Calculated properties

| compound | symmetry | case | theory | cell volume per atom [Å³/atom] | measured |
|---|---|---|---|---|---|
| L11 NiCu | - | at 2 GPa | r2SCAN+rVV10 | 10.6 | - |
| ordered Zn0.5Cd0.5Te | P-4m2 | +1.2% equibiaxial strain in (001) | PBE | 33.3 | - |
| cubic perovskite PbTiO3 | - | - | PBEsol | 12.1 | PbTiO3 (P4mm): volume = 12.68 Å³/atom (298 K, diffraction) |
| S2 Se1 Te1 Zn4 | P3m1 | - | Stillinger-Weber (force field) | 23.1 | - |
| Bi1 Na1 S2 | R-3m | +1.6% equibiaxial strain in (0001) | LDA | 23.4 | - |
| wurtzite SiGe | P63mc | +1.2% biaxial strain in the (0001) plane | MACE-MPA-0 (machine-learned potential) | 22.3 | - |
| N1 Zr1 | P6_3/mmc | - | PBE | 12.1 | N1 Zr1 (Fm-3m): volume = 11.99 Å³/atom (diffraction) |
| Hf3Zr | Pmm2 | - | PET-OMat-S (machine-learned potential) | 22.6 | - |
| In4 Mo1 | Immm | at 2 GPa | PBEsol | 22.7 | - |
| B2 MgAg | Pm-3m | +0.75% biaxial strain in the (111) plane | PBEsol | 17.9 | unstrained MgAg (Pm-3m): volume = 16.85 Å³/atom (diffraction) |
| B1 Li1 Te2 | R3m | - | MACE-MPA-0 (machine-learned potential) | 23.5 | - |
| Cu1 Li2 O2 | C2/c | uniaxial strain ε = -0.5% along [100] | LDA | 9.6 | unstrained Cu1 Li2 O2 (Immm): volume = 9.62 Å³/atom (diffraction) |
| hexagonal CdTe | - | +1% equibiaxial strain in (0001) | PBEsol | 34.7 | unstrained CdTe (F-43m): volume = 34.01 Å³/atom (diffraction) |
| TaSiGe2 | R3m | - | PBE | 23.4 | - |
| C6 Nb1 Si5 | P3m1 | -1.6% equibiaxial strain in (0001) | PBEsol | 10.7 | - |
| As2 Cs1 F12 Tl1 | P-1 | -1.2% equibiaxial strain in (001) | PET-MAD-S 1.6 (machine-learned potential) | 15.9 | - |
| ordered Ge0.5Si0.5O2 | P2_12_12 | at 8 GPa | rigid-ion Morse (force field) | 8.6 | - |
| Ga4SiO8 | C2/m | at 1.5 GPa | CHGNet 0.3.0 (machine-learned potential) | 10.8 | - |
| B19 MoIr | - | uniaxial strain ε = -2% along [010] | PBEsol | 14.4 | unstrained MoIr (Pmma): volume = 14.64 Å³/atom (diffraction) |
| ordered W0.5Mo0.5O3 | Pm | -1% equibiaxial strain in (001) | rev-vdW-DF2 | 12.7 | - |
| ordered Ga1.5Al0.5O3 | Cm | -0.5% equibiaxial strain in (100) | MACE-MPA-0 (machine-learned potential) | 10.5 | - |
| Cr3RuCN3 | P3m1 | - | PET-OMat-S (machine-learned potential) | 8.7 | - |
| Cu3 Sn1 | Pmmn | at 6 GPa | PBE | 13.9 | Cu3 Sn1 (Pmmn) at ambient pressure: volume = 14.05 Å³/atom (diffraction) |
| HfVW | Imma | - | PBE | 17.3 | - |